Simulation summary

| Crystal | Space group | Case | Method | Remark | Calculated bandgap [eV] | experiment |
|---|---|---|---|---|---|---|
| Ge2Bi2SeTe4 | Cm | - | HSE06 | - | 0.57 | - |
| InScN2 | P4/mmm | - | HSE06 | - | 1.81 | - |
| TaGaCaSrO6 | I-4 | - | PBE0@PBE | - | 6.87 | - |
| Al2O3 | - | (0001) thin film, ~11 Å thick | HSE06@PBE | - | 6.57 | - |
| Al3GaIn2As6 | C2/m | - | vdW-DF | - | 0.00 | - |
| wurtzite AlP | - | - | PBE+D3 | - | 1.99 | AlP (F-43m): band gap = 2.42 eV (298 K) |
| GeSiO4 | C2 | (001) surface, 12.7 Å film | HSE06@PBE | - | 4.78 | - |
| γ''-NbNi3 | - | - | GGA-PBEsol | - | 0.00 | - |
| 2H-InAs | - | - | r²SCAN | - | 0.00 | InAs (wurtzite, P63mc): band gap = 0.44 eV (nanostructure, 300 K, polarized photocurrent spectroscopy) |
| Cd2SeTe (11-20) surface | P3m1 | film thickness 8.9 Å | HSE06@PBE | - | 2.24 | - |
| Mo2TaNb (110) surface | Fm-3m | film thickness 6.8 Å | GGA-PBE | - | 0.00 | - |
| SrH2 (110) surface | Fm-3m | film thickness 8.3 Å | HSE06 | - | 2.61 | - |
| CsRbF2 | R-3m | (11-20) surface, 6.3 Å film | HSE06@PBE | - | 5.81 | - |
| SnGeSe2 | P2_1/m | - | r2SCAN+rVV10 | - | 0.85 | - |
| Mo4Se7S | R3m | freestanding sheet, 1-layer | HSE06@PBE | - | 1.93 | - |
| Hf4S3Se5 | Cm | freestanding sheet, 2 layers thick | HSE06@PBE | - | 1.38 | - |
| chalcopyrite InCuSe2 (110) surface | I-42d | film thickness 8.2 Å | GGA-PBE | - | 0.71 | bulk InCuSe2 (chalcopyrite, I-42d): band gap = 1.02 eV (300 K) |
| Zr2SrBaO6 | Cmcm | - | r²SCAN | - | 3.94 | - |
| SnGeO4 | Cmmm | - | HSE06@PBE | - | 2.76 | - |
| ReWS4 | Cm | - | LDA+SOC | - | 0.00 | - |
| CaSrF4 (101) surface | P4/mmm | film thickness 9.7 Å | PBE+D3(BJ) | - | 6.63 | - |
| AlGa2PAs2 | Imm2 | - | HSE06@PBE | - | 2.05 | - |
| NbYO4 (001) surface | P2/c | film thickness 7.9 Å | HSE06@PBE | - | 5.60 | bulk NbYO4 (monoclinic fergusonite, C2/c): band gap = 4.55 eV (powder, UV-vis diffuse reflectance) |
| ZnCoMn2F8 | P2/m | - | HSEsol | - | 4.02 | - |
| In2Sc3N5 | - | (100) thin film, approx. thickness: 9 Å, orientation: {211} (parent cubic basis), substitution: Y for outermost Sc | GGA-PBE | - | 0.00 | - |
| rutile (TiO2) | - | - | GGA-PBEsol | - | 1.86 | band gap = 3.1 eV (rutile, nominal reported gap) |
| Pt2SSeTe2 | P3m1 | freestanding sheet, 1-layer | GGA-PBEsol | doubtful: the gap is so narrow that the bands may be crossed or inverted | 0.03 | - |
| LuCsS2 (11-20) surface | R-3m | film thickness 8.1 Å | HSE06@PBE | - | 3.44 | - |
| Al5GaN6 | Cm | - | GGA-PBE | - | 3.56 | - |
| ReMo3 | Pm-3n | - | GGA-PBE | - | 0.00 | band gap = 0 eV (A15, a metal, no gap) |
| Ga4CO4 | Cmc2_1 | - | HSE06@PBE | - | 4.19 | - |
| ZrHfSeS5 | Pm | freestanding sheet, 1-layer | HSE06@PBE | doubtful: the step to a band edge, which was taken from another method's bands, may not hold here | 1.86 | - |